formula, space group, system, functional, average volume per atom [A^3/atom], experiment
RhCo4Ni, "P3m1, trigonal", P = 6 GPa, DFT-PBEsol, 11, -
Li2SbNbO6, "R-3, rhombohedral", uniaxially strained by +1.5% along [0001], MACE-MPA-0 (machine-learned potential), 11, -
Ba4Zr3SnO12, "P4/mmm, tetragonal", ε_biax = +2% in the (001) plane, MACE-MPA-0 (machine-learned potential), 16, -
Ta7TiC8, "Pmmm, orthorhombic", ε_biax = +0.8% in the (001) plane, DFT-PBE, 11, -
chalcopyrite CuGaTe2, -, -, DFT-PBEsol, 27, -
C15 CaPd2, "Fd-3m, cubic", -, DFT (r2SCAN), 19, -
PbCl2-type CaF2, -, uniaxially strained by -1% along [010], DFT-PBEsol, 12, "unstrained CaF2 (Fm-3m): volume 13.50 Å³/atom (100 K, diffraction)"
TaS2, "Pa-3, cubic", -, PBE+D3(BJ), 18, TaS2 (Fmm2): volume 35.06 Å³/atom (diffraction)